## Ti2TaHfSi4 (space group Pmmm, No. 47)
DFT-r2SCAN results
enthalpy of formation: -0.41 eV atom⁻¹

## α-AlNaO2, uniaxially strained by -1% along [1-100]
PBE+D3 results
cell volume per atom: 9.4 Å³/atom

## GdOBr (space group P4/nmm)
DFT-PBEsol results
C44: 16.41 GPa
largest on-site spin moment: 6.777 μ_B

## PtAgCuAl (space group Pmmm), -1% uniaxial strain along [010]
EAM (force field) results
remark: doubtful: it relaxed to a cell whose proportions differ from the given one's by over 8%
cell volume per atom: 14.6 Å³/atom

## Ti2SrBaO6 (space group P4mm, No. 99), (110) biaxial strain, ε = -2%
rigid-ion Morse (force field) results
cell volume per atom: 12.1 Å³/atom

## Ga2Mn2Ca3 (space group Pbcm, No. 57)
DFT-PBE results
enthalpy of formation: -0.09 eV atom⁻¹

## ZrSSe, two-dimensional (2D) nanosheet
DFT-r2SCAN results
mean nearest-neighbour (NN) spacing: 2.611 Å
separation of the outermost nuclei along the surface normal: 3.206 Å
unit cell dimension a: 3.749 Å
lattice constant b: 6.491 Å
average of the 6 shortest interatomic distances from the Zr site: 2.634 Å

## HfO2 (space group P4_2/mnm, No. 136), in the NbO2 lattice
DFT-PBE results
calculated band-gap energy: 3.26 eV
lab value: unstrained HfO2 (monoclinic, P21/c): band gap 6.0 eV (approximate)

## CoFeB2 (space group P2_1/m, No. 11)
PET-OMat-S (machine-learned potential) results
G_Hill: 144.3 GPa
Hill Young's modulus E_H: 369.3 GPa
Poisson's ratio ν_H in the Hill approximation: 0.280
aggregate compressional wave velocity V_P: 8.088 km s⁻¹
transverse wave speed c_T in a polycrystalline solid: 4.471 km s⁻¹
Debye temperature from elastic constants: 746.4 K

## Bi2TiFeO6 (space group Amm2), -3% biaxial strain in the (001) plane
DFT-PBE results
unit cell dimension a: 6.945 Å
lattice constant b: 6.139 Å
unit-cell edge length c: 7.213 Å
mass per unit volume: 6.671 g/cm3
mean nearest-neighbour (NN) spacing: 1.932 Å
d_min(Ti–first shell): 1.808 Å

## Hf3Ge3N8 (space group R3, No. 146)
DFT-PBE results
calculated E_g^dir: 1.278 eV

## wurtzite AlN (space group P63mc), +2% uniaxial strain along [0001], other dimensions held
PBE+D2 results
remark: without LO-TO splitting
highest-frequency Γ mode without LO–TO splitting: 698 cm^-1
lab value: AlN (F-43m): highest zone-centre phonon 646 cm⁻¹ (film, infrared spectroscopic ellipsometry)

## TaNbMo2 (space group P2/m)
DFT-PBEsol results
density of states within about 0.2 eV of the Fermi energy: 0.642 states/eV per atom
Fermi velocity averaged over the Fermi surface: 6.204 10⁵ m/s
G_Hill: 80.31 GPa
Hill Young's modulus E_H: 216.6 GPa
Poisson's ratio ν_H in the Hill approximation: 0.348
aggregate compressional wave velocity V_P: 5.398 km s⁻¹

## rhombohedral CuScO2, shear strain of +2.25% between the [11-20] and [1-100] directions
PBE+U results
E(ε) − E(0): 1.444 meV atom⁻¹
shearing stress: 1.575 GPa

## GeSb2O6 (space group P-31m, No. 162)
DFT-PBEsol results
mass per unit volume: 5.805 g/cm3
mean nearest-neighbour (NN) spacing: 2.048 Å
unit cell dimension a: 5.290 Å
unit-cell edge length c: 4.864 Å
average of the 6 shortest interatomic distances from the Ge site: 2.348 Å

## Ga3AlN4 (space group P3m1, No. 156), uniaxially strained by -0.75% along [11-20]
GFN1-xTB (tight binding) results
remark: without LO-TO splitting
highest-frequency Γ mode without LO–TO splitting: 523 cm^-1

## Zn2AsBr (space group R3m, No. 160)
DFT (LDA) results
remark: doubtful
G_Hill: 11.22 GPa
Hill Young's modulus E_H: 30.88 GPa
C11: 83.86 GPa
C12: 66.38 GPa
C13: 15.97 GPa
C33: 49.17 GPa

## Co6NbTa (space group P4/mmm, No. 123), +4.5% [001] uniaxial strain, lateral dimensions fixed
DFT-PBEsol results
mean nearest-neighbour (NN) spacing: 2.535 Å
d_min(Nb–first shell): 2.535 Å
distance from niobium to the furthest atom in its first coordination sphere: 2.592 Å

## Ge6SiO8 (space group P6_3mc, No. 186), in the Sn6SiO8 lattice
r²SCAN0 results
calculated E_g^dir: 4.952 eV

## AlIn2As2Sb (space group P3m1, No. 156), -2.4% biaxial (0001) strain at constant perpendicular cell length
MACE-MPA-0 (machine-learned potential) results
remark: without LO-TO splitting
highest-frequency Γ mode without LO–TO splitting: 335 cm^-1

## Sn2ZnNa6 (space group C2/m, No. 12), +3.6% biaxial (010) strain at constant perpendicular cell length
DFT-PBE results
density of states within about 0.2 eV of the Fermi energy: 0.139 states/eV per atom

## Nb5Ta2TiC4 (space group P3m1, No. 156)
SevenNet-l3i5 (machine-learned potential) results
lowest q = 0 optical phonon frequency ν_opt (minus sign if imaginary): 37.22 cm^-1

## In3Ga3As2Sb4 (space group Cm, No. 8)
revPBE+D3(BJ) results
calculated band-gap energy: 0.00 eV

## Ni3Co4Mn (space group P-4m2, No. 115), +2% [001] uniaxial strain, lateral dimensions fixed
DFT-PBEsol results
density of states within about 0.2 eV of the Fermi energy: 0.966 states/eV per atom
degree of spin polarisation around E_F: -41.02 %
largest on-site spin moment: 3.104 μ_B
E(ε) − E(0): 3.529 meV atom⁻¹
applied uniaxial stress (σ > 0 for tension): 5.456 GPa

## Sn4Pt (space group Ccce, No. 68), (001) biaxial strain, ε = +1.5%
DFT (LDA) results
density of states within about 0.2 eV of the Fermi energy: 0.351 states/eV per atom
E(ε) − E(0): 4.056 meV atom⁻¹
mean biaxial stress (tension positive): 1.937 GPa

## PbAl2ZrO6 (space group P4/mmm), at 12 GPa
DFT-PBEsol results
ΔV/V: -5.015 %

## Pt2PdSi3 (space group P4mm, No. 99)
DFT (LDA) results
density of states within about 0.4 eV of the Fermi energy: 0.181 states/eV per atom

## CuFeVO4 (space group C2221)
PBE+U results
largest on-site spin moment: 3.720 μ_B

## ZrBaS3 (space group P6_3/mmc, No. 194)
DFT-PBE results
cell volume per atom: 25.9 Å³/atom

## Ti2MgO4 spinel (space group Fd-3m, No. 227), (001) biaxial strain, ε = -0.8%
DFT-r2SCAN results
calculated band-gap energy: 0.00 eV

## Cu2O (space group Pn-3m, No. 224), (001) biaxial strain, ε = +0.75%
rigid-ion Morse (force field) results
lowest q = 0 optical phonon frequency ν_opt (minus sign if imaginary): -41.51 cm^-1

## AlTlO2 (space group Fd-3m, No. 227)
PW91 results
cell volume per atom: 16.6 Å³/atom
lab value: AlTlO2 (R-3m): volume 14.90 Å³/atom (diffraction)